Computed values

Compound	Symmetry	System	experiment	Functional	Result
antipovite (Cu₅O₂(PO₄)₂)	-	-	-	r2SCAN+U	total magnetic moment per atom 0.0 Bohr magnetons per atom
K₂AuGa	R3m, #160	-	-	G0W0@r2SCAN	G0W0 electron lifetime at 2 eV 2.3 fs; G0W0 electron inelastic scattering length at 2 eV 1.4 nm; G0W0 electron inelastic scattering length at 5 eV 0.3 nm; inelastic lifetime τ of 2 eV holes in the G0W0 approximation 2.4 fs; inelastic scattering length of holes at 2 eV in the G0W0 approximation 2.2 nm
LiScAl₂	P4/mmm, #123	-	-	r2SCAN+rVV10	ΔHf -0.3 eV per atom
Zr₅Al₃	I4/mcm, #140	-	-	r2SCAN	mean atomic volume 21 Å³/atom
GaAlO₃	P6₃/mmc, #194	temperature: 300, grain: 20	-	r2SCAN	r2SCAN-BTE phonon thermal conductivity at room temperature, maximised over all directions 11.97 W/m-K; κL (avg., isotopically pure, 300 K, r2SCAN-BTE) 11.92 W/m-K; relative weight of four-phonon processes in the scattering of heat-conducting phonons at room temperature (r2SCAN Boltzmann transport) 3.9 %; thermal-conductivity-weighted median phonon mean free path at room temperature from r2SCAN BTE calculations 13.8 nm; lattice thermal conductivity along the a axis at room temperature from the Boltzmann transport equation with r2SCAN 11.81 W/m-K; b-axis κl at room temperature obtained by solving the BTE with the r²SCAN functional 11.81 W/m-K
stumpflite (PtSb)	-	(10-10) facet	-	r2SCAN	surface formation energy 0.6 J/m^2
Ag₂GaBTe₄	I-4, #82	-	-	r2SCAN	G-modulus 21 GPa; Young's modulus E 55 GPa
ErNiZnSi₂	P4/nmm, #129	-	-	r2SCAN	unscreened plasma frequency ωp from the r²SCAN functional 4.77 eV; line resistivity at 8 nm linewidth and 300 K (square cross-section, r2SCAN) 27.2 micro-ohm cm; electrical resistivity due to phonon scattering at 77 K, calculated with Ziman's formula and the r2SCAN functional 2.00 micro-ohm cm; r2SCAN Drude scattering time τ at room temperature 14.8 fs; r2SCAN phonon-limited TCR at room temperature 0.381 % per K; resistivity anisotropy ρ_max/ρ_min (r2SCAN) 3.76
Na₂SnBi₃	Pmn2₁, #31	-	-	r2SCAN+rVV10	G-modulus 12 GPa; Young's modulus E 30 GPa
NdAl(BO3)2	R-3	-	-	r2SCAN	mean atomic volume 10 Å³/atom
MgPd₂Ag	I4/mmm, #139	-	-	r2SCAN	ΔHf -0.4 eV per atom
barium hexafluoropalladate(IV)	R-3m, #166	wavelength: 193	-	HSE06 with independent particles, at long wavelengths	static refractive index (HSE06, independent-particle approximation) 1.71; long-wavelength birefringence in the independent-particle approximation with HSE06 bands 0.055
Rb₃K₃BaHfNb₆O₂₁	P1, #1	-	-	r2SCAN	optical dielectric constant calculated with r2SCAN 4.83
Cs₄AuCl₃	Im-3m, #229	-	-	r2SCAN	calculated density 4.73 g/cm3; signed distance to the hull of all other phases (positive above) 14 meV/atom
LiSrYH₄F₂	I4mm, #107	-	-	r2SCAN	ΔHf -1.6 eV per atom
3R-tantalum disulphide	-	-	TaS2 (P63/mmc): plasma energy 2.98 eV (roughly, in the basal plane, from the integrated optical conductivity, on a single crystal)	r2SCAN, from the Fermi surface	average Drude plasma frequency calculated with r2SCAN 2.99 eV
Mg8Ni3Mn2O13	Cm	-	-	r2SCAN+U	G-modulus 114 GPa; Young's modulus E 281 GPa
NaAc₃GeTe₃	Pm-3m, #221	-	-	r2SCAN's bands fitted to HSE06's (with spin-orbit coupling)	Eg used (HSE06+SOC, < 0 for band overlap) -0.02 eV
K8Ba4Y4Se11SI3Br	Pm	-	-	HSE06	calculated minimum direct energy gap 2.78 eV
vanadium(II) oxide	C2/m, #12	-	-	r2SCAN+DMFT at 600 K with no U on the anions	conductivity spectral weight from 0 to 0.5 eV in DMFT, normalised to its band-theory value 55 %; daylight transmittance of a 10 nm film of the metal from dynamical mean-field theory 45 %; α_sol (flat metal surface, DMFT) 50 %; α_DMFT(λ = 633 nm) 50.0 per μm; 633 nm optical reflectivity within DMFT 48 %; calculated paramagnetic bandgap Eg in the dynamical mean-field theory optics calculation 0.0 eV
ReOsGaAl₂Si	C2, #5	-	-	HSEsol	total magnetic moment per atom 0.0 Bohr magnetons per atom
Sr₂BiScO₆	P2₁/c, #14	-	-	the try's gap plus its shift to 300 K, by r2SCAN's harmonic phonons, and in part a learned potential's expansion of a structure that it relaxed and DFT didn't	renormalized bandgap at room temperature with phonons from r²SCAN 1.85 eV
Zr₆WRe₂	Cmcm, #63	(021) facet	-	r2SCAN	surface formation energy 1.8 J/m^2
hafnium titanate	P2/c, #13	(11-1) facet	-	r2SCAN	E_vac − E_VBM 7.4 eV